Computed values

When KRbBi₂S₄ (C2) is calculated with AM05, the atomic volume is 31.7 A^3/atom.
We ran r²SCAN on SrPdH₆ (R3̄m) (-0.75% strain applied along the [0001] axis) and found that its total energy per atom referenced to zero strain is 0.101 meV atom⁻¹ and its uniaxial stress σ (positive in tension) is -0.413 GPa.
When Lu₃GaInN₅ (Imm2) is calculated with PET-OMat-S+D3(BJ) (machine-learned potential) (remark: without LO-TO splitting), the ω_max(Γ) is 623 cm^-1.
We ran r2SCAN+D3(BJ) on TaNb₂S₆H₃ (Cm) (in the unit cell of TaNb₂Se₆H₃) (remark: without LO-TO splitting) and found that its ω_max(Γ) is 1292 cm^-1.
We ran r²SCAN on Sr2SnO4 (P21/m) and found that its formation energy is -2.43 eV atom⁻¹.
When TiSi2-type RuAl₂ (uniaxial ε_[010] = +1.5%, ε_⊥ = 0) is calculated with HSE06, the computed band gap E_g is 0.58 eV. In the lab, unstrained RuAl2 (Fddd) shows a band gap of 0.3 eV (polycrystal, 95% dense, Arrhenius fit of resistivity above 500 K).
When WMo₂Se₂Te₄ (P6̄m2) (under biaxial strain of -3% in the (0001) plane) is calculated with rVV10, the atomic volume is 24.3 A^3/atom.
We ran PET-MAD-S 1.6 (machine-learned potential) on Sr₂MgBi₂ (Cmc2₁) and found that its G_Hill is 17.90 GPa, its VRH-averaged elastic modulus E is 43.87 GPa, its Poisson's ratio (Voigt–Reuss–Hill average) is 0.226, its longitudinal acoustic velocity (polycrystalline average) is 2.984 km s⁻¹, its shear sound speed (polycrystalline) is 1.776 km s⁻¹ and its Debye temperature Θ_D from the average sound velocity is 177.1 K.
When Ni₂Co₃ (I4/mmm) is calculated with r²SCAN, the elastic tensor component C44 is 128.8 GPa and the maximum spin magnetic moment on a single atom is 2.009 μ_B.
When zinc-blende BP (-1.6% strain applied along the [001] axis) is calculated with HSE06, the atomic volume is 11.5 A^3/atom. Measurements on unstrained BP (F-43m) find a volume of 11.68 Å³/atom (diffraction).
We ran PBEsol on SrInSiH (P3m1) and found that its hole effective mass (harmonic mean over directions) is 1.198 m_0, its G_Hill is 35.64 GPa, its VRH-averaged elastic modulus E is 85.84 GPa, its elastic tensor component C11 is 129.2 GPa and its elastic tensor component C12 is 39.88 GPa.
When Ti2Al2CN (Imm2) is calculated with r²SCAN, the DOS within ~0.2 eV of E_F is 0.474 states/eV per atom, the direction-averaged ω_p is 3.739 eV and the directionally averaged resistivity–mean free path product is 14.34 10⁻¹⁶ Ω m².
When CdZn₇S₈ (P3m1) is calculated with r2SCAN+D3(BJ), the formation energy is -0.99 eV atom⁻¹.
When SrMgAg₂ (R3̄m) is calculated with MACE-MPA-0 (machine-learned potential), the atomic volume is 26.9 A^3/atom.
We ran PBEsol on AgSiF₆ (P1̄) (remark: without LO-TO splitting) and found that its ω_max(Γ) is 800 cm^-1.
When Fr₂K₂OBr₂ (I4/mmm) is calculated with PBEsol, the computed minimum direct energy gap is 1.088 eV.
When RbLi2BiCl6 (R-3) is calculated with PBEsol, the electron band mass is 0.96 m_0.
When Ba₂Zn (I4/mcm) is calculated with PBEsol, the incompressibility is 16 GPa.
We ran r²SCAN on Nb5WC3 (P3m1) and found that its formation energy is -0.53 eV atom⁻¹.
When Li₂CdGeSe₂Te₂ (C2) is calculated with optB86b-vdW (remark: doubtful: it includes the strain energy of another functional's geometry), the formation energy is -0.60 eV atom⁻¹.
We ran GFN1-xTB (tight binding) on 2H-WSe₂ (+1% strain applied along the [112̄0] axis) and found that its computed minimum direct energy gap is 1.893 eV. Experimentally, unstrained WSe2 (2H, P63/mmc) has a smallest direct gap of 1.73 eV.
When KLaTl₂I₆ (R3) is calculated with r²SCAN, the unit-cell parameter a is 8.724 angstrom, the cell length c is 22.47 angstrom, the crystal density is 4.534 g/cm3 and the nearest-neighbor distance averaged over all atoms is 3.280 angstrom.
We ran r²SCAN on BiTlF₆ (R3̄) (remark: doubtful: it relaxed to a cell whose proportions differ from the given one's by over 8%) and found that its atomic volume is 17.4 A^3/atom.
When PtCo₂Pd (P4mm) (in the unit cell of FeCo₂Pd) is calculated with r²SCAN (remark: doubtful: it relaxed to a cell whose proportions differ from the given one's by over 8%), the magnetic moment per atom is 1.14 μB/atom.
We ran GFN1-xTB (tight binding) on In₆As₅N (P31m) (under biaxial strain of -0.5% in the (101̄0) plane) and found that its total energy per atom referenced to zero strain is 0.290 meV atom⁻¹ and its ⟨σ_∥⟩ (tension positive) is -0.372 GPa.
We ran r²SCAN on BiSb₃Ge₂O₁₀ (P1) and found that its formation energy is -1.52 eV atom⁻¹.
We ran r2SCAN+D3(BJ) on ScTlTe₃ (Cmc2₁) (in the unit cell of ScInTe₃) (remark: without LO-TO splitting) and found that its ω_max(Γ) is 234 cm^-1.
When AgCu₂I₄ (P4̄2m) (+2.4% (001) biaxial strain, out-of-plane dimension fixed) is calculated with GFN1-xTB (tight binding), the min. optical phonon freq. at Γ (imag. as negative) is 44.74 cm^-1.
When Cd₃ZnSe₄ (Amm2) is calculated with r2SCANh, the computed band gap E_g is 1.66 eV.
We ran HSE06+BSE on CaPdH₆ (R3̄m) and found that its refractive index n at 589 nm with electron-hole interaction is 2.881.
We ran SevenNet-0 (machine-learned potential) on Sn₅SeTe₄ (R3̄m) and found that its atomic volume is 31.9 A^3/atom.
When TiPt6Si4 (P-6m2) is calculated with mBEEF, the atomic volume is 14.5 A^3/atom.